DFT results

## C15 LaRu2 [Fd-3m]
r2SCAN meta-GGA results
volume: 18.9 Å³ per atom
observed: volume = 19.10 Å³/atom (diffraction)

## SrZr₂O₅ [Pnma, #62], (011) surface plane
r2SCAN meta-GGA results
surface energy: 0.93 J/m²

## NbWB2 [Amm2], (015) surface
r2SCAN meta-GGA results
surface energy: 3.22 J/m²

## MgZrO₃ [R3̄, #148], (112̄0) surface plane
r2SCAN+rVV10 results
semilocal ionisation energy: 7.67 eV
semilocal electron affinity: 2.61 eV

## melilite-type Sr₂CoGe₂O₇
r2SCAN+U results
calculated band gap: 2.62 eV

## Ti₈Rh₇Al₁₅ [Imm2, #44], (010) surface plane
r2SCAN meta-GGA results
surface energy: 2.06 J/m²

## WNi3 [I4/mmm], (101) surface, no spin
r2SCAN meta-GGA results
surface energy: 3.01 J/m²

## Ag₂BeSiTe₄ [I4̄, #82]
G0W0 from r2SCAN (with r2SCAN's spin-orbit coupling added) results
calculated least direct gap by G0W0 with spin-orbit coupling: 1.84 eV
calculated excess of the least direct gap over the band gap by G0W0 with spin-orbit coupling: 0.09 eV

## TiSnO4 [P-421m]
G0W0 from r2SCAN, before the exciton results
calculated band gap by G0W0, before the exciton: 3.73 eV

## Zr2Ni3 [Fdd2], (331) surface, no spin
r2SCAN meta-GGA results
surface energy: 2.08 J/m²

## hexagonal close-packed Ni
r2SCAN meta-GGA results
energy of formation: 0.05 eV per atom

## BaCO₃ [R3m, #160], (011̄5) surface plane
r2SCAN meta-GGA results
surface energy: 0.54 J/m²

## MgHgZn2Se4 [I-42m]
r2SCANh results
volume: 25.1 Å³ per atom

## Hf₅MoN₆ [C2/m, #12], neutral hafnium-site vacancy (V_Hf), Hf-rich
r2SCAN meta-GGA results
defect formation energy: 0.40 eV

## NbXe₈I₇F₅₆ [I4, #79]
r2SCAN+rVV10 results
energy of formation: -1.55 eV per atom

## Ca3EuO4 [P4/mmm]
r2SCAN+rVV10 results
shear modulus: 79 GPa
Young's modulus: 193 GPa

## TbReB₄ [Pbam, #55]
r2SCAN meta-GGA results
remark: 4f moments left out
net moment: 0.00 μB per atom

## KCuZnTe₂ [I4̄m2, #119], (105) surface plane
r2SCAN+rVV10 results
surface energy: 0.35 J/m²

## BaSrNdSbO₆ [F4̄3m, #216]
r2SCAN meta-GGA results
remark: 4f moments left out
net moment: 0.00 μB per atom

## ordered ZnTe₀.₇₅S₀.₂₅ [Pmm2, #25]
r2SCAN+rVV10 results
net moment: 0.00 μB per atom

## TaMnIr2 [P4/mmm]
r2SCAN meta-GGA results
largest atomic moment: 3.48 μB
magnetisation: 0.00 T
size of the spin polarisation at Fermi level: 0.00 %
lead of parallel spins over the best other order: -64 meV per magnetic atom

## SrAs₂O₆ [P3̄1m, #162]
HSE06 hybrid DFT results
calculated least direct gap: 5.95 eV

## Ti₄WIr₃ [I4/mmm, #139], (100) surface plane
r2SCAN meta-GGA results
surface energy: 2.42 J/m²

## CsTl₂BS₃ [P2₁/m, #11]
r2SCAN+rVV10 results
density: 5.59 g/cm³
energy above competing phases: -15 meV/atom
cohesive energy: 3.79 eV/atom